Simulation summary

GGA-PBE run on SrGe2SiS5 [Cm] finished: average volume per atom = 22.9 Å³ per atom
r²SCAN run on tungsten molybdenum nitride (W4Mo3N7) [P-6m2], biaxial ε_∥ = +1.2%, (11-20) plane finished: average volume per atom = 10.4 Å³ per atom
Stillinger-Weber (force field) run on Cd5S2Se2Te [I-4m2], -0.75% biaxial strain in the (100) plane finished: average volume per atom = 27.4 Å³ per atom
rev-vdW-DF2 run on copper tin oxide (CuSnO2) [Pm] finished: average volume per atom = 13.9 Å³ per atom
r²SCAN run on CaMg2Bi2 [P-3m1], +1.5% uniaxial strain along [0001] finished: average volume per atom = 30.4 Å³ per atom; vs expt.: unstrained CaMg2Bi2 (P-3m1): volume = 29.57 Å³/atom (173 K, diffraction)
MACE-MPA-0 (machine-learned potential) run on tantalum tungsten nitride (Ta3W2N5) [Amm2] finished: average volume per atom = 10.4 Å³ per atom
r²SCAN run on NbSi3CGe3 [R3m] finished: average volume per atom = 18.3 Å³ per atom
SevenNet-0 (machine-learned potential) run on thorium gold germanide (ThAu2Ge2) [P4/nmm] (remark: doubtful: it relaxed to a cell whose proportions differ from the given one's by over 8%) finished: average volume per atom = 21.0 Å³ per atom